DFT results

| Compound | Symmetry | System | expt. | Method | Remark | Result |
|---|---|---|---|---|---|---|
| LaLu$_2$NbO$_7$ | Cmcm | - | - | DFT (r2SCAN) | doubtful: the cell isn't fully relaxed | formation energy -3.66 eV per atom |
| Co$_3$V | P6$_3$/mmc | (0001) face, 18.0 Å film | - | DFT (PBEsol) | doubtful | density of states within about 0.2 eV of the Fermi level 0.933 states/eV per atom; spin polarisation near the Fermi level -21.45 %; largest spin moment on one atom 1.151 μB |
| Ge$_2$O$_5$Sr | P$\bar{1}$ | neutral V$_{\mathrm{Ge}}$ (site 3 of 3), 48-atom cell | - | DFT (r2SCAN) | - | net spin moment of the cell 2 μB; largest spin moment on one atom 0.696 μB |
| Mg$_5$O$_6$Zn | P$\bar{4}$m2 | P$_{\mathrm{O}}$ (site 1 of 3), 1 in 12 | - | DFT (r2SCAN) | - | net spin moment of the cell 1 μB; largest spin moment on one atom 0.342 μB |
| BCGa$_2$Zr$_8$ | P422 | - | - | MACE-MPA-0 (machine-learned potential) | - | formation energy -0.37 eV per atom |
| TaCo2Al | Fm-3m | - | - | PBEsol+DMFT | - | largest lasting moment of a d shell in the paramagnet 0.498 μB; largest instantaneous moment of a d shell 1.457 μB |
| ordered EuSe$_{0.5}$S$_{1.5}$ | Imm2 | - | - | DFT (r2SCAN) | - | magnetic moment 2.00 μB per atom |
| Al$_3$CuTi$_2$ | P6$_3$/mmc | (10$\bar{1}$0) face, 13.3 Å film | - | DFT (r2SCAN) | - | work function 4.11 eV |
| HfPt$_3$S$_8$ | C2/m | Al$_{\mathrm{Pt}}$ (site 2 of 2), 1 in 9 | - | DFT (r2SCAN) | doubtful | net spin moment of the cell 0.311 μB; largest spin moment on one atom 0.057 μB |
| Cu$_2$GaPtSc$_4$ | R$\bar{3}$m | (10$\bar{1}$0) face, 5.3 Å film | - | DFT (r2SCAN) | - | mean distance to the nearest neighbour 2.665 Å; distance between the film's outermost nuclei 3.966 Å; shortest distance between two atoms 2.544 Å |
| orthorhombic Ca2InGaPN | Imm2 | - | - | MACE-MPA-0 (machine-learned potential) | - | volume 21.0 Å³ per atom |
| Co$_2$HfSi$_2$ | I4/mmm | Bi$_{\mathrm{Si}}$, 1 in 10 | - | PET-OMat-S (machine-learned potential) | - | substitution energy 4.01 eV |
| Cd4Te2SSe | Cm | - | - | PET-OMat-S (machine-learned potential) | - | volume 32.0 Å³ per atom |
| AgC4N3 | Ima2 | sheet, 2 layers | - | DFT (LDA) | - | ionization energy 6.25 eV |
| AsCaClZn | R$\bar{3}$m | ultrathin sheet, 1 layer | - | r2SCAN+D4 | - | electron effective mass 0.11 electron masses |
| AsIn$_7$N$_6$ | P1 | neutral V$_{\mathrm{In}}$ (site 5 of 7), 28-atom cell | - | hybrid DFT (HSE06) | - | density of states within about 0.4 eV of the Fermi level 0.200 states/eV per atom |
| NbRu$_6$Ta$_5$ | C2/m | neutral V$_{\mathrm{Ru}}$ (next to 2 Nb, 5 Ru and 6 Ta), 24-atom cell, from the pure elements | - | mBEEF | doubtful: it includes the strain energy of another functional's geometry | formation energy 2.83 eV |
| Pd2Ge3 | Pnma | (001) surface, 12.6 Å film | - | DFT (PBEsol) | - | surface energy 1.26 J/m² |
| RuCo2PtAl4 | R-3m | - | - | DFT (PBEsol) | - | elastic constant C33 364.9 GPa; elastic constant C44 85.63 GPa; Poisson's ratio (Hill average) 0.296; longitudinal speed of sound in a polycrystal 6.167 km/s; transverse speed of sound in a polycrystal 3.321 km/s; elastic Debye temperature 475.7 K |
| AlCu$_4$Ta | F$\bar{4}$3m | - | - | RPA@r2SCAN | - | formation energy 0.07 eV per atom |
| BaCu$_2$InS$_4$ | I$\bar{4}$2m | neutral V$_{\mathrm{Ba}}$, 32-atom cell, from the pure elements | - | DFT (LDA) | doubtful: it includes the strain energy of another functional's geometry | formation energy 7.39 eV |
| BaCuScSe$_3$ | Cmcm | Cl$_{\mathrm{Se}}$ (4-fold site), 1 in 18 | - | rev-vdW-DF2 | doubtful: it includes the strain energy of another functional's geometry | substitution energy 0.04 eV |
| L12 Au$_3$Cu | - | Bi$_{\mathrm{Au}}$, 1 in 24 | - | DFT (r2SCAN) | doubtful | density of states within about 0.4 eV of the Fermi level 0.307 states/eV per atom |
| AgAuHf | P4/nmm | neutral V$_{\mathrm{Ag}}$, 24-atom cell | - | DFT (r2SCAN) | - | density of states within about 0.4 eV of the Fermi level 0.405 states/eV per atom |
| GePtZr | P6$_3$mc | - | GePtZr (Pnma): volume = 16.91 Å³/atom (295 K, diffraction) | DFT (r2SCAN) | - | volume 18.0 Å³ per atom |
| Al$_3$Ca$_2$MgPt$_4$ | P$\bar{4}$m2 | Li$_{\mathrm{Mg}}$, 1 in 4 | - | r2SCAN+D3(BJ)-ATM+SOC | - | substitution energy 0.26 eV |
| La3LuNi4Sn2 | Amm2 | - | - | DFT (PBEsol) | - | volume 20.7 Å³ per atom |
| chalcopyrite AgInTe$_2$ | - | Gd$_{\mathrm{Ag}}$, 1 in 8 | - | PBEsol+U | - | theoretical gap between filled and empty levels 0.000 eV |
| Al$_5$W | P6$_3$22 | Pd$_{\mathrm{Al}}$ (site 3 of 3), 1 in 30 | - | DFT (PBEsol) | doubtful: the average over energy may be far from the value at the Fermi level itself, and can even change the other way | density of states within about 0.4 eV of the Fermi level 0.260 states/eV per atom |
| CoCu$_4$Ni$_3$ | Cmm2 | neutral Cu$_{\mathrm{Co}}$, 32-atom cell | - | DFT (r2SCAN) | - | mean outward shift of the defect site's first shell of neighbours 0.002 Å; largest shift of a host atom 0.048 Å |
| La$_2$O$_2$Sn$_3$Y$_4$ | I4/mmm | (101) face, 13.7 Å film | - | HISS | doubtful: it includes the strain energy of another functional's geometry | surface energy 0.99 J/m² |
| CdSSeZn | P$\bar{4}$m2 | Te$_{\mathrm{S}}$, 1 in 8 | - | SG4 | - | substitution energy 0.79 eV |